First-principles data

ordered PtS<sub>0.5</sub>Se<sub>1.5</sub> [No. 2] by SevenNet-0 (machine-learned potential) (remark: doubtful: it includes the strain energy of another functional's geometry) → energy relative to the Pm ordering -0.944 meV per atom
Ca2SSe [P-6m2] by DFT (LDA) → calculated direct band gap 2.870 eV
Ru<sub>7</sub>Ni [No. 123] by DFT (LDA) → a 4.388 Å, cell parameter along the c axis 5.461 Å, mass per unit volume 12.10 g cm⁻³, average nearest-neighbor distance 2.561 Å
D1a MoNi<sub>4</sub> by DFT (PBEsol) → mass per unit volume 9.786 g cm⁻³, average nearest-neighbor distance 2.501 Å, a 5.654 Å, cell parameter along the c axis 3.511 Å, mean bond length between the Mo site and its 12 nearest neighbours 2.516 Å; vs experiment: a = 5.724, c = 3.564 Å (tetragonal, X-ray diffraction)
NbTe<sub>2</sub>, ultrathin sheet by DFT (PBEsol) → ΔH<sub>f</sub> -0.4 eV/atom
MgSiAs<sub>2</sub> [No. 166] by DFT (PBEsol) → average volume per atom 19 A^3/atom
InAuO [No. 67] by MACE-MPA-0 (machine-learned potential) (remark: without LO-TO splitting) → highest Γ-point phonon frequency 543 cm⁻¹
Pt3S4Se2 [P-3m1] by DFT (r2SCAN) (remark: doubtful: it includes the strain energy of another functional's geometry) → ΔH<sub>f</sub> -0.4 eV/atom
NiBi<sub>2</sub> [No. 157] by DFT (r2SCAN) → density of states within about 0.2 eV of the Fermi energy 0.399 states/eV per atom
MoNbCN [No. 6], on the lattice of TaNbCN by DFT (PBE) → density of states within about 0.2 eV of the Fermi energy 0.488 states/eV per atom
kesterite-type Cu<sub>2</sub>ZnSnS<sub>4</sub>, +2% biaxial strain in the (001) plane by DFT (r2SCAN) → calculated direct band gap 0.418 eV
Sc<sub>2</sub>Se<sub>2</sub>Te, ultrathin sheet, -0.75% biaxial strain in its plane by DFT (PBE) → average nearest-neighbor distance 2.748 Å, z<sub>max</sub> − z<sub>min</sub> of the atomic positions 6.521 Å, shortest Sc nearest-neighbour distance 2.623 Å, maximum first-shell Sc–neighbour separation r<sub>max</sub> 2.879 Å
ordered Cs<sub>0.5</sub>Na<sub>0.5</sub>F [No. 123] by PBE+D3 → second-order elastic constant C<sub>33</sub> 61.39 GPa, second-order elastic constant C<sub>44</sub> 10.84 GPa
Ga2PAs [Cmm2], -3% uniaxial strain along [100] by DFT (PBEsol) → effective mass of electrons 0.17 m0
HfVP<sub>2</sub> [No. 44] by DFT (PBE) → net magnetic moment μ 0.1 μB per atom
ordered Sn<sub>0.5</sub>Ge<sub>0.5</sub> [No. 119], at 4 GPa by PBEsol+SOC → density of states within about 0.2 eV of the Fermi energy 0.401 states/eV per atom, ⟨v<sub>F</sub>⟩ 13.00 10⁵ m/s
Ni2PClBr2, sheet, -3% uniaxial strain in its plane, at right angles to a shortest lattice vector by RPBE → net magnetic moment μ 0.2 μB per atom
Ti<sub>3</sub>CoPd<sub>2</sub>Ge<sub>3</sub> [No. 38], -2% uniaxial strain along [001] by DFT (PBE) → density of states within about 0.2 eV of the Fermi energy 0.779 states/eV per atom, strain energy 2.880 meV per atom, applied uniaxial stress (σ > 0 for tension) -2.990 GPa
RuCo<sub>3</sub> [No. 166] by rSCAN → density of states within about 0.2 eV of the Fermi energy 0.958 states/eV per atom, ⟨v<sub>F</sub>⟩ 3.680 10⁵ m/s, spin polarization near the Fermi level -30.57 %, highest spin magnetic moment among all atomic sites 1.913 Bohr magnetons
AgNiCu2Al4 [Pmmm] by PET-OMat-S (machine-learned potential) → lowest Γ-point phonon frequency excluding acoustic modes (imaginary reported as negative) 36.54 cm⁻¹
ordered HgCl<sub>0.5</sub>Br<sub>1.5</sub>, ultrathin sheet by hybrid DFT (HSE06) → calculated VBM–CBM gap 4.0 eV
GaAl<sub>5</sub>P<sub>3</sub>As<sub>3</sub> [No. 8] by PBE0@PBE → calculated VBM–CBM gap 2.8 eV
cubic K<sub>2</sub>TeCl<sub>6</sub> [No. 225] by DFT (LDA) → average volume per atom 26 A^3/atom; vs experiment: volume 28.96 Å³/atom (diffraction)
ScAlN2 [P3m1], on the lattice of GaAlN2 by DFT (r2SCAN) → calculated direct band gap 2.881 eV